Computed values

Formula, Space group, Case, Theory, Remark, Result, experiment
Bi7O5F11, C2, at the r²SCAN equilibrium geometry, HISS, -, calculated minimum direct band gap 5.89 eV, band gap 4.05 eV (UV-vis diffuse reflectance)
Pb2(VO)3(SeO3)5, Pnma, -, r2SCAN+rVV10, -, enthalpy of formation -1.53 eV/atom, -
A15 Cr3Ir, -, -, AM05, -, longitudinal velocity of sound 6.25 km/s; transverse speed of sound 3.19 km/s; θ_Debye 463 K, Debye temperature 449 K (A15)
orthorhombic strontium hafnate, Pnma, -, HSEsol, -, atomic volume 13.3 Å³/atom, -
barium manganite, P63mc, -, revPBE, without LO-TO splitting, highest-frequency Γ mode without LO–TO splitting 634 cm⁻¹, "highest zone-centre phonon 660 cm⁻¹ (single crystal, 295 K, Raman)"
cubic cobalt(II) oxide, Fm-3m, -, vdW-DF-cx, -, atomic volume 8.8 Å³/atom, volume 9.71 Å³/atom (diffraction)
sodium sulfite, P-3, -, LAK, -, atomic volume 12.7 Å³/atom, volume 13.10 Å³/atom (diffraction)
delafossite CoPdO2, R-3m, -, rVV10, -, B0 198 GPa, "bulk modulus 224 GPa (delafossite, 3rd-order Birch-Murnaghan fit, high-pressure XRD)"